DFT results

rhombohedral AlGaSb2 (space group R3m), SL with (m, n) = (4, 4) by PET-MAD-S 1.6 (machine-learned potential) => volume per atom 29.2 Å^3/atom
B2 RhAl (space group Pm-3m) by PET-OMAD-S (machine-learned potential) => volume per atom 13.1 Å^3/atom
trigonal WMoAgAl9 (space group P312) by DFT (r2SCAN) => volume per atom 15.4 Å^3/atom
orthorhombic PtSi (space group Pnma) by PET-OMAD-S (machine-learned potential) => volume per atom 14.9 Å^3/atom [measured: volume = 14.79 Å³/atom (diffraction)]